{"formula": "3R-MoS₂", "xc": "optB88-vdW", "remark": "without LO-TO splitting", "highest-frequency Γ mode without LO–TO splitting [1/cm]": 450, "measured": "MoS2 (P63/mmc): highest zone-centre phonon 470 cm⁻¹ (300 K, infrared reflectivity)"}
{"formula": "PbSrTiSnO₆", "sg": "#123", "xc": "SevenNet-0 (machine-learned potential)", "remark": "without LO-TO splitting", "highest-frequency Γ mode without LO–TO splitting [1/cm]": 737}
{"formula": "In₂PAs", "sg": "#115", "case": "under biaxial strain of +3% in the (001) plane, other dimensions fixed", "xc": "GFN1-xTB (tight binding)", "remark": "without LO-TO splitting", "highest-frequency Γ mode without LO–TO splitting [1/cm]": 294}
{"formula": "AuPd₂", "sg": "#164", "case": "lattice parameters set to AuAg₂ values", "xc": "DFT (PBEsol)", "remark": "without LO-TO splitting", "highest-frequency Γ mode without LO–TO splitting [1/cm]": 158}
{"formula": "MgZnO₂", "sg": "#26", "case": "uniaxially strained by +3% along [100]", "xc": "rigid-ion Morse (force field)", "remark": "without LO-TO splitting", "highest-frequency Γ mode without LO–TO splitting [1/cm]": 634}
{"formula": "ScAlO₃", "sg": "#194", "xc": "DFT-LDA", "remark": "without LO-TO splitting", "highest-frequency Γ mode without LO–TO splitting [1/cm]": 802}
{"formula": "MgHgPBr", "sg": "#160", "xc": "PET-OMat-S (machine-learned potential)", "remark": "without LO-TO splitting", "highest-frequency Γ mode without LO–TO splitting [1/cm]": 351}
{"formula": "GaAlSb2", "sg": "Pmc21", "case": "+5.4% shear strain between [100] and [010]", "xc": "DFT (PBE)", "remark": "without LO-TO splitting", "highest-frequency Γ mode without LO–TO splitting [1/cm]": 309}
{"formula": "ScCuOTe", "sg": "#25", "case": "under biaxial strain of +2% in the (001) plane", "xc": "SevenNet-l3i5 (machine-learned potential)", "remark": "without LO-TO splitting", "highest-frequency Γ mode without LO–TO splitting [1/cm]": 291}
{"formula": "HfTiN2", "sg": "Pmmn", "case": "-3% biaxial strain in the (001) plane, other dimensions held", "xc": "PET-MAD-S 1.6 (machine-learned potential)", "remark": "without LO-TO splitting", "highest-frequency Γ mode without LO–TO splitting [1/cm]": 623}
{"formula": "C15 MgZn₂", "sg": "#227", "xc": "DFT (PBEsol)", "remark": "without LO-TO splitting", "highest-frequency Γ mode without LO–TO splitting [1/cm]": 279}
{"formula": "InAlP₂", "sg": "#115", "xc": "DFT (PBE)", "remark": "without LO-TO splitting", "highest-frequency Γ mode without LO–TO splitting [1/cm]": 401}
{"formula": "TiWO₅", "sg": "#26", "xc": "PET-OMat-S (machine-learned potential)", "remark": "without LO-TO splitting", "highest-frequency Γ mode without LO–TO splitting [1/cm]": 998}
{"formula": "TaW₃Si₈", "sg": "#47", "xc": "SevenNet-l3i5 (machine-learned potential)", "remark": "without LO-TO splitting", "highest-frequency Γ mode without LO–TO splitting [1/cm]": 464}
{"formula": "SnPtSe2S2", "case": "sheet, +1.5% biaxial strain in its plane", "xc": "DFT (PBE)", "remark": "without LO-TO splitting", "highest-frequency Γ mode without LO–TO splitting [1/cm]": 315}
{"formula": "YNbSe₄", "sg": "#187", "xc": "optB88-vdW", "remark": "without LO-TO splitting", "highest-frequency Γ mode without LO–TO splitting [1/cm]": 243}
{"formula": "Na₂BiPO₆", "sg": "#148", "xc": "MACE-MPA-0 (machine-learned potential)", "remark": "without LO-TO splitting", "highest-frequency Γ mode without LO–TO splitting [1/cm]": 595}
{"formula": "Pt₃NiAl₄", "sg": "#146", "xc": "DFT (r2SCAN)", "remark": "without LO-TO splitting", "highest-frequency Γ mode without LO–TO splitting [1/cm]": 371}
{"formula": "PbSi₉", "sg": "#160", "xc": "PET-OMat-S (machine-learned potential)", "remark": "without LO-TO splitting", "highest-frequency Γ mode without LO–TO splitting [1/cm]": 490}
{"formula": "CdBeSSe", "sg": "#156", "xc": "DFT (PBEsol)", "remark": "without LO-TO splitting", "highest-frequency Γ mode without LO–TO splitting [1/cm]": 515}
{"formula": "NbZrMo₂Si₈", "sg": "#38", "xc": "MACE-MPA-0 (machine-learned potential)", "remark": "doubtful: it relaxed to a cell whose proportions differ from the given one's by over 8%; without LO-TO splitting", "highest-frequency Γ mode without LO–TO splitting [1/cm]": 401}
{"formula": "rock-salt PbTe", "sg": "#225", "case": "uniaxial ε_[001] = +2.4%, ε_⊥ = 0", "xc": "DFT (PBEsol)", "remark": "without LO-TO splitting", "highest-frequency Γ mode without LO–TO splitting [1/cm]": 42, "measured": "unstrained PbTe (Fm-3m): highest zone-centre phonon 31.69 cm⁻¹ (300 K, zone-centre TO phonon)"}
{"formula": "YAg3C", "sg": "Pm-3m", "xc": "MACE-MPA-0 (machine-learned potential)", "remark": "without LO-TO splitting", "highest-frequency Γ mode without LO–TO splitting [1/cm]": 304}
{"formula": "Hg₄ZnSe₅", "sg": "#160", "xc": "Stillinger-Weber (force field)", "remark": "without LO-TO splitting", "highest-frequency Γ mode without LO–TO splitting [1/cm]": 309}
{"formula": "chalcopyrite LiGaSe₂", "xc": "DFT (PBE)", "remark": "without LO-TO splitting", "highest-frequency Γ mode without LO–TO splitting [1/cm]": 336}
{"formula": "PdCd₃", "sg": "#221", "xc": "MACE-MPA-0 (machine-learned potential)", "remark": "without LO-TO splitting", "highest-frequency Γ mode without LO–TO splitting [1/cm]": 140}
{"formula": "Mg₂PCl", "sg": "#160", "xc": "DFT (PBE)", "remark": "without LO-TO splitting", "highest-frequency Γ mode without LO–TO splitting [1/cm]": 392}
{"formula": "GeSiO₄", "sg": "#65", "case": "lattice parameters set to TiSiO₄ values", "xc": "PET-OMat-S+D3(BJ) (machine-learned potential)", "remark": "without LO-TO splitting", "highest-frequency Γ mode without LO–TO splitting [1/cm]": 799}
{"formula": "rock-salt VC", "case": "6 GPa", "xc": "MACE-MPA-0 (machine-learned potential)", "remark": "without LO-TO splitting", "highest-frequency Γ mode without LO–TO splitting [1/cm]": 488}
{"formula": "LiBiZr₂O₆", "sg": "#12", "xc": "MACE-MPA-0 (machine-learned potential)", "remark": "without LO-TO splitting", "highest-frequency Γ mode without LO–TO splitting [1/cm]": 731}
{"formula": "Cd₃Hg₂S₄Se", "sg": "#160", "xc": "PET-OMat-S (machine-learned potential)", "remark": "without LO-TO splitting", "highest-frequency Γ mode without LO–TO splitting [1/cm]": 276}
{"formula": "SnGeO₄", "sg": "#65", "case": "uniaxially strained by +4.5% along [100]", "xc": "rigid-ion Morse (force field)", "remark": "without LO-TO splitting", "highest-frequency Γ mode without LO–TO splitting [1/cm]": 893}